Simulation summary

ordered Sn0.125Ge0.125Si0.75 (P-42m), uniaxial strain ∥ [110]: +1.5%
functional: PBE
remark: without LO-TO splitting
top zone-centre optical mode: 457 cm-1

Ba3ZrHf2O9 (P-3m1)
functional: MACE-MPA-0 (machine-learned potential)
remark: without LO-TO splitting
top zone-centre optical mode: 746 cm-1

TiCoAgAl (P4mm)
functional: MACE-MPA-0 (machine-learned potential)
remark: without LO-TO splitting
top zone-centre optical mode: 291 cm-1

CsAuSe (Cmcm), +1.5% equibiaxial strain in (001)
functional: PBEsol
remark: without LO-TO splitting
top zone-centre optical mode: 234 cm-1

rock salt HfN (Fm-3m), same cell size and shape as ScN
functional: PET-MAD-S 1.6 (machine-learned potential)
remark: without LO-TO splitting
top zone-centre optical mode: 522 cm-1

ZnSnAs2 (I-42d), same cell size and shape as ZnSnSb2
functional: PET-MAD-S 1.6 (machine-learned potential)
remark: without LO-TO splitting
top zone-centre optical mode: 179 cm-1

Ga3Li (Pm-3m)
functional: PBEsol
remark: without LO-TO splitting
top zone-centre optical mode: 318 cm-1

NbC (P63/mmc), on the lattice of NbN
functional: PBEsol
remark: without LO-TO splitting
top zone-centre optical mode: 752 cm-1

HgZn2SeTe2 (P3m1), at 2 gigapascals
functional: CHGNet 0.3.0 (machine-learned potential)
remark: doubtful: it relaxed to a cell whose proportions differ from the given one's by over 8%; without LO-TO splitting
top zone-centre optical mode: 171 cm-1

MgCu3S2Se2 (P3m1)
functional: PET-OMAD-S (machine-learned potential)
remark: without LO-TO splitting
top zone-centre optical mode: 307 cm-1

Hf6CO (P312)
functional: MACE-MPA-0 (machine-learned potential)
remark: without LO-TO splitting
top zone-centre optical mode: 451 cm-1

WMoS2Se2 (P-6m2), +2.4% biaxial strain in the (0001) plane
functional: GFN1-xTB (tight binding)
remark: doubtful: it relaxed to a cell whose proportions differ from the given one's by over 8%; without LO-TO splitting
top zone-centre optical mode: 384 cm-1

SiGe (P3m1), at 1 GPa
functional: GFN1-xTB (tight binding)
remark: without LO-TO splitting
top zone-centre optical mode: 448 cm-1
measured: Si0.5Ge0.5 (diamond-type random alloy, Fd-3m): highest zone-centre phonon = 490 cm⁻¹ (film, 300 K, Raman scattering)

ordered Mo0.5W0.5 (Cmmm), same cell size and shape as TiW
functional: PBE
remark: without LO-TO splitting
top zone-centre optical mode: 235 cm-1

RbN2 (I4/mmm), +1.5% biaxial (100) strain at constant perpendicular cell length
functional: PET-OMat-S (machine-learned potential)
remark: without LO-TO splitting
top zone-centre optical mode: 1932 cm-1

α-CuInSe2, +0.75% equibiaxial strain in (001)
functional: PBEsol
remark: without LO-TO splitting
top zone-centre optical mode: 208 cm-1
measured: unstrained CuInSe2 (I-42d): highest zone-centre phonon = 212 cm⁻¹ (unpolarised far-infrared reflectivity)

MnSe (P63/mmc), at 8 gigapascals
functional: PET-OMat-S (machine-learned potential)
remark: not the ground state; without LO-TO splitting
top zone-centre optical mode: 221 cm-1

NbGe2 (Fddd)
functional: MACE-MPA-0 (machine-learned potential)
remark: without LO-TO splitting
top zone-centre optical mode: 255 cm-1

dhcp Pd
functional: LDA
remark: without LO-TO splitting
top zone-centre optical mode: 240 cm-1

Sb2S3 (R-3m), -1.2% equibiaxial strain in (0001)
functional: PET-OMat-S+D3(BJ) (machine-learned potential)
remark: without LO-TO splitting
top zone-centre optical mode: 294 cm-1

Fe5Co2 (C2/m)
functional: MACE-MPA-0 (machine-learned potential)
remark: without LO-TO splitting
top zone-centre optical mode: 278 cm-1

Al2AsN (P4/mmm), uniaxial strain ∥ [100]: -3%
functional: PET-MAD-S 1.6 (machine-learned potential)
remark: without LO-TO splitting
top zone-centre optical mode: 498 cm-1

stumpflite (PtSb)
functional: PET-OMAD-S (machine-learned potential)
remark: without LO-TO splitting
top zone-centre optical mode: 181 cm-1

TaSbBr, sheet, on the lattice of TaAsBr
functional: PBE
remark: without LO-TO splitting
top zone-centre optical mode: 203 cm-1